Simulation summary

- tin(IV) selenide (space group Ibam): PBE+D3(BJ) mean atomic volume 31.4 A^3/atom [experiment: SnSe2 (P-3m1): volume 25.64 Å³/atom (diffraction)]
- Zn6As3BrCl2 (space group P31m), on the lattice of Zn6P3BrCl2: r2SCAN+D3(BJ) calculated band gap 0.00 eV
- ZrPbO2Se (space group P4/mmm): MACE-MPA-0 (machine-learned potential) lowest optical phonon frequency at Γ (imaginary shown as negative) -142.4 1/cm
- Ti4CdP4S (space group I4/mmm), external pressure of 16 GPa: TPSS density of states within about 0.2 eV of the Fermi energy 0.546 states/eV per atom
- Ti2ZrHfO8 (space group C222), biaxial ε_∥ = -0.75%, (001) plane: DFT-PBEsol longest Ti–X distance (X = first-shell neighbor) 1.976 Å, strain component in the direction normal to (001) 0.889 %
- W2S3Te (space group P3m1): RPBE calculated band gap 0.50 eV
- RbCsI2 (space group P4/mmm): GW (G0W0@PBE) calculated band gap 5.35 eV
- SnTiPbSrO6 (space group P4mm): DFT-PBEsol formation enthalpy -2.36 eV/atom
- Mo4S7Se (space group Cm): GFN1-xTB (tight binding) (remark: doubtful: it relaxed to a cell whose proportions differ from the given one's by over 8%) hole effective mass m_h* harmonically averaged over directions 1.236 m_e
- rhombohedral gallium trifluoride, at the lattice parameters of AlF3: PBE0 calculated band gap 8.18 eV [experiment: unstrained GaF3 (R-3c): band gap 9.8 eV]
- BiGaFe3Y (space group P-6m2): SevenNet-l3i5 (machine-learned potential) (remark: not the ground state) lowest optical phonon frequency at Γ (imaginary shown as negative) 49.29 1/cm
- Y2PCl3 (space group P4/mmm): PET-MAD-S 1.6 (machine-learned potential) C44 13.20 GPa